Simulation summary

| compound | symmetry | system | theory | remark | result | experiment |
|---|---|---|---|---|---|---|
| MgPt₂Ge | P6₃/mmc | slab: large | RPBE | −1.60 eV on another face | S adsorption energy (RPBE) -1.172 eV | - |
| Pb₁₆Ti₁₅MoO₄₈ | Fmm2 | - | DFT (r2SCAN) | - | ΔHf -2.49 eV/atom | - |
| SrAgP | P6₃/mmc | - | hybrid DFT (HSE06) | - | calculated energy gap 0.89 eV | - |
| KAg₃Mn(CN)₆ | P312 | - | DFT (r2SCAN) | - | atomic volume 19.1 Å^3/atom | volume = 19.88 Å³/atom (293 K, diffraction) |
| Sr₃Nb₂O₇ | Cmcm | neutral oxygen vacancy (V_O), μ_O at the O-rich limit | DFT (r2SCAN) | - | energy of formation 6.20 eV | - |
| CdInSbTe | R3m | (112̄0) surface | DFT (r2SCAN) | - | valence band maximum below the vacuum level 5.11 eV | - |
| LiZn₂GaS₄ | I4̄2m | - | r²SCAN+rVV10 | - | calculated smallest direct gap 3.12 eV | - |
| elpasolite Cs₂NaLaBr₆ | Fm3̄m | - | r²SCAN+rVV10 | - | atomic volume 37.7 Å^3/atom | - |
| chalcopyrite BeSnP₂ | - | (110) surface, sites: 1 | the study of adsorption in the RPA (on RPBE's orbitals and r²SCAN's structures) | - | E_ads^RPA(CO) -0.21 eV | - |
| (NSF₃)₁₅(PSF₃) | Cm | - | HSE06+D3 | - | calculated energy gap 4.96 eV | - |
| NdAlO₃ perovskite | R3̄c | - | DFT (r2SCAN) | - | atomic volume 10.6 Å^3/atom | volume = 10.69 Å³/atom (diffraction) |
| La₃In₂ | Immm | (013) surface | DFT (r2SCAN) | - | electron work function 3.02 eV | - |
| Mg4ReIn8Sn3As16 | I-4m2 | - | r²SCAN+rVV10 | - | bulk modulus B0 59 GPa | - |
| Ti₃TaGa₂N₂ | P3m1 | - | DFT (r2SCAN) | - | atomic volume 13.1 Å^3/atom | - |
| Cd₅OS₄ | I4̄m2 | neutral cadmium vacancy (V_Cd), μ_Cd at the Cd-rich limit | DFT (r2SCAN) | - | energy of formation 3.81 eV | - |
| layered perovskite Sr₂TiO₄ | - | - | r²SCAN+U | - | shear modulus G 82 GPa; Young modulus 207 GPa | - |
| Pr₃Re₂O₉ | P1̄ | - | DFT (r2SCAN) | - | atomic volume 13.6 Å^3/atom | - |
| ScIrIn₅ | P4/mmm | - | DFT (r2SCAN) | - | lowest energy change on exchanging the positions of two dissimilar atoms 1.39 eV | - |
| MnAl7W12O48 | P1 | - | hybrid DFT (HSE06) | - | calculated smallest direct gap 3.20 eV | - |
| Lu₃As₂Se | P3̄m1 | - | r²SCAN+rVV10 | - | elongation of the equilibrium morphology 1; flatness of the minimum-surface-energy crystal shape 1.03; area fraction of the dominant facet family in the Wulff shape 93 %; average surface energy γ_avg of the Wulff particle 0.939 J m-2; formation energy ΔEf for a 5 nm crystallite -1.620 eV/atom; ECS sphericity 0.82 | - |
| CaGe₃O₄ | P6̄2c | (112̄0) surface | DFT (r2SCAN) | - | γ_surf 0.44 J m-2 | - |
| Fe7InN2 | Fm-3m | neutral N vacancy | DFT (r2SCAN) | - | ΔM_tot per vacancy 2.11 μ_B | - |
| YbAgGe | P6̄2m | (101̄1) surface | DFT (r2SCAN) | - | γ_surf 1.18 J m-2 | - |
| AgCuCdSnSe4 | I-4 | - | hybrid DFT (HSE06) | - | calculated smallest direct gap 0.80 eV; calculated energy gap including spin-orbit interaction 0.74 eV; energy relative to competing phases -4 meV/atom | - |